Q: What does HSE06 give for a Hg substitutional on Cd in K2BaCd2Te4 (P-1, No. 2) (1 out of 6) (remark: doubtful: it includes the strain energy of another functional's geometry)?
A: The substitution energy is 0.63 eV.

Q: What does PBEsol give for a (110) film of Zr3Ag5 (about 7 Å thick, with Zn for the outermost Ag)?
A: The WF is 4.03 eV.

Task: estimate the r²SCAN+rVV10 result for Al substituting for Ni in ZrNiSi (P4/nmm) (1 in 8).
Answer: electronic DOS in a window of about ±0.4 eV centered on the Fermi energy 0.522 states/eV per atom

Task: estimate the r²SCAN+D3(BJ) result for a neutral Ga vacancy defect (site 3 of 6) in Ga2NAs (Pm, No. 6) (24-atom supercell).
Answer: electronic DOS in a window of about ±0.4 eV centered on the Fermi energy 0.187 states/eV per atom

Q: What does BEEF-vdW give for the (001) surface of CoNi2Se4 (C2/m) (15.9 Å film)?
A: The electronic DOS in a window of about ±0.2 eV centered on the Fermi energy is 0.798 states/eV per atom.

Q: What does PET-OMat-S (machine-learned potential) give for FeNi3B2 (Fmm2)?
A: The average volume per atom is 8.8 Å³ per atom.

Task: estimate the r²SCAN+D3(BJ) result for an isolated sheet of TaPtSe2Te2 (Pm, No. 6) (2 ML).
Answer: nearest-neighbor distance averaged over all atoms 2.585 Å, thickness between the outermost atoms 10.14 Å and average layer-to-layer distance 6.495 Å

Q: What does HSE06 give for In3PAs2 (Imm2, No. 44)?
A: The calculated band gap is 0.69 eV.
Experimentally, In3PAs2 (alloy, F-43m) has a band gap of 0.7 eV (0 K, transmission edge and photoluminescence).

Task: estimate the rVV10 result for the (11-20) face of LiSrP (P6_3/mmc, No. 194) (t_film = 6.5 Å).
Answer: ionisation energy 3.68 eV

Q: What does HSE06 give for a (001) film of FeF2 (about 10 Å thick, with Cl for the outermost F)?
A: The net magnetization is 1.33 μ_B/atom.

Q: What does PET-MAD-S 1.6 (machine-learned potential) give for ScNbC2 (P6_3/mmc, No. 194)?
A: The minimum optical phonon frequency ω_min at the Γ point (imaginary modes negative) is 126.5 1/cm.

Task: estimate the v2-sregTM result for the (10-10) face of CaAu2In (P6_3/mmc, No. 194) (t_film = 12.2 Å).
Answer: WF 3.54 eV

Task: estimate the PBE0 result for Sr2ScAgTe4 (P2/m).
Answer: calculated band gap 1.64 eV

Q: What does SOGGA11 give for a Cd substitutional on Ge in Hf3Ge2 (P4/mbm, No. 127) (1 out of 12)?
A: The electronic DOS in a window of about ±0.4 eV centered on the Fermi energy is 0.683 states/eV per atom.

Task: estimate the HSE06 result for a (11-20) slab of BaAuGe (~9 Å thick, indexed on the ordered crystal's axes, outermost Ba replaced by La).
Answer: electronic DOS in a window of about ±0.2 eV centered on the Fermi energy 0.498 states/eV per atom

Q: What does HSE06 give for In3Ga2As4Sb (Cm, No. 8)?
A: The calculated band gap is 0.48 eV.

Task: estimate the r2SCAN result for Mg substituting for Y in perovskite YTiO3 (Pnma) (1 in 8).
Answer: substitution energy 1.96 eV

Task: estimate the r2SCAN result for Zr3TiNi4Ge4 (P-43m, No. 215).
Answer: bulk modulus 151 GPa

Task: estimate the HISS+SOC result for LiSbF6 (R-3, No. 148).
Answer: calculated E_g (direct) 9.035 eV

Task: estimate the PET-MAD-S 1.6+D3(BJ) (machine-learned potential) result for CuInSe2 (C2, No. 5).
Answer: average volume per atom 23.0 Å³ per atom
When CuInSe2 (I-42d) is measured, the volume is 24.30 Å³/atom (293 K, diffraction).

Q: What does r²SCAN+rVV10 give for τ-MnAl (P4/mmm, No. 123)?
A: The electronic DOS in a window of about ±0.4 eV centered on the Fermi energy is 0.522 states/eV per atom, the degree of spin polarisation around E_F is -40.11 % and the largest local magnetic moment (spin contribution) is 2.787 Bohr magnetons.
Measurements on MnAl (τ, P4/mmm) find an ordered moment of 1.94 μB (for Mn).

Task: estimate the r²SCAN+SOC result for the (010) surface of WHg2TlF6 (Immm) (7.8 Å film).
Answer: WF 3.92 eV

Q: What does HSE06 give for a neutral Sc vacancy (8-fold site) in Sc5Ir3 (P63/mcm) (32-atom cell)?
A: The electronic DOS in a window of about ±0.4 eV centered on the Fermi energy is 0.532 states/eV per atom.

Q: What does DD-PBE0 give for a neutral Rb vacancy defect (7-fold site) in Rb2TeSe2 (Cc, No. 9) (30-atom supercell)?
A: The calculated widest band gap in the vicinity of the Fermi level is 1.051 eV and the largest local magnetic moment (spin contribution) is 0.206 Bohr magnetons.

Task: estimate the HSE06 result for a neutral S vacancy in Hg3ZnS4 (P-43m) (32-atom cell).
Answer: calculated widest band gap in the vicinity of the Fermi level 1.859 eV and calculated energy gap between occupied and unoccupied states 1.859 eV

Q: What does PBEsol give for the (11-20) face of InAl2BAs4 (R3m, No. 160) (t_film = 7.9 Å)?
A: The surface energy σ is 0.47 J m⁻².

Task: estimate the HSE06 result for a neutral Mo vacancy defect in W3Mo3Al2 (R32, No. 155) (32-atom supercell).
Answer: electronic DOS in a window of about ±0.4 eV centered on the Fermi energy 0.374 states/eV per atom

Q: What does r²SCAN+rVV10 give for neutral Li at an interstitial site in β-FeSO4 (48-atom supercell)?
A: The calculated widest band gap in the vicinity of the Fermi level is 0.758 eV and the calculated energy gap between occupied and unoccupied states is 0.000 eV.

Q: What does PBEsol give for monoclinic NiCo2Se4 (C2/m, No. 12)?
A: The formation energy per atom is -0.35 eV atom⁻¹.

Task: estimate the PBEsol result for a Hg substitutional on Ag (site 3 of 4) in Ag2F5 (P-1, No. 2) (1 out of 8).
Answer: length of lattice vector a 5.928 Å, cell parameter along the b axis 5.938 Å, lattice parameter c 7.546 Å, mean dopant–neighbour distance over the 4 closest atoms 2.117 Å and relative change in volume per atom 1.229 %

Task: estimate the MACE-MPA-0 (machine-learned potential) result for the (11-20) face of SrLaPt2P2 (P-3m1, No. 164) (t_film = 4.1 Å).
Answer: surface energy σ 1.01 J m⁻²

Q: What does SCAN+rVV10 give for the (10-10) face of InSbTe2 (R-3m, No. 166) (t_film = 5.1 Å) (remark: doubtful: it includes the strain energy of another functional's geometry)?
A: The surface energy σ is 0.37 J m⁻².